Experimentally, VSi2 (P6422) has a volume of 12.82 Å³/atom (diffraction). We ran r²SCAN on orthorhombic vanadium silicide VSi2 in F222 and found that its average volume per atom is 12.5 A^3/atom. We ran r²SCAN+rVV10 on Ba2MgTaO6 in Fm-3m and found that its average volume per atom is 13.6 A^3/atom. When tetragonal Ta-Fe-In-Ga compound Ta2Fe4InGa in P4/mmm is calculated with r²SCAN, the average volume per atom is 14.2 A^3/atom. When tetragonal neodymium hafnium sulfide NdHf3S6 in I41/amd is calculated with r²SCAN, the average volume per atom is 22.4 A^3/atom. When triclinic titanium tungsten oxide TiWO5 in P-1 is calculated with r²SCANh, the average volume per atom is 11.1 A^3/atom. We ran r²SCAN on orthorhombic MgCsH3 and found that its average volume per atom is 17.3 A^3/atom. We ran r²SCAN+U+rVV10 on tetragonal CuTeCl5 in P4/n and found that its average volume per atom is 25.1 A^3/atom. When hexagonal BeZr2BN in P63/mmc is calculated with r²SCAN, the average volume per atom is 11.7 A^3/atom. We ran r²SCAN+rVV10 on rhombohedral HgBS in R-3m and found that its average volume per atom is 17.5 A^3/atom. When orthorhombic Ga2ZnON2 in Cmc21 is calculated with HSE, the average volume per atom is 11.6 A^3/atom. We ran r²SCAN on tetragonal ordered Mg0.5Hg0.5Se in I-42d and found that its average volume per atom is 27.8 A^3/atom. When tetragonal BeZn2Se2Br2 in P-421m is calculated with HSE, the average volume per atom is 32.8 A^3/atom. When rhombohedral cobalt tin iridium fluoride CoSn6IrF6 in R-3 is calculated with r²SCAN+rVV10, the average volume per atom is 17.9 A^3/atom. We ran r²SCAN on Ca2CoMnN2 in P42/mnm and found that its average volume per atom is 15.4 A^3/atom. When HoHg3 in P63/mmc is calculated with r²SCAN, the average volume per atom is 23.0 A^3/atom. When trigonal In-Bi compound InBi2 in P-3m1 is calculated with DFT-LDA, the average volume per atom is 30.2 A^3/atom.